Cu6La2P3 (10-10) (P-62m), 6.2 Å thick layer
functional: r2SCAN
calculated band-gap energy: 0.00 eV

GaAlAg2Cl2Br6 (P1)
functional: PBEsol+D3(BJ)
calculated band-gap energy: 2.97 eV

TlCdCsCl6 (P312)
functional: r2SCAN+D3(BJ)-ATM
calculated band-gap energy: 2.91 eV

Eu (10-11) (P6_3/mmc), 11.6 Å thick layer
functional: r2SCAN
calculated band-gap energy: 0.00 eV
observed: bulk Eu (phase not stated): band gap 0 eV (metallic, no gap)

Al5Ta4 (100) (I4/mmm), 8.8 Å thick layer
functional: HSE06
calculated band-gap energy: 0.00 eV

Ga2PdBa2, (001) surface slab, about 11 Å thick, orientation given in the ordered crystal's axes, with indium in place of the outermost gallium
functional: PBEsol
calculated band-gap energy: 0.00 eV

Ba4GeTeIBr (P2/m)
functional: HSE06
calculated band-gap energy: 0.65 eV

Ba2MgBi2 (Cmc21), (110) surface, 14.4 Å film
functional: HSEsol
calculated band-gap energy: 0.95 eV

Ga2CoZr (Cmcm)
functional: LDA
calculated band-gap energy: 0.00 eV

SnCuPt4 (C2/m)
functional: HSE06
calculated band-gap energy: 0.00 eV

RuO2 (P42/mnm), (110) surface, 6.3 Å film
functional: PBEsol
calculated band-gap energy: 0.00 eV
observed: bulk RuO2 (P42/mnm): band gap 0 eV (a metal, no gap)

BaCaGa (P4/nmm)
functional: vdW-DF3-opt2
calculated band-gap energy: 0.00 eV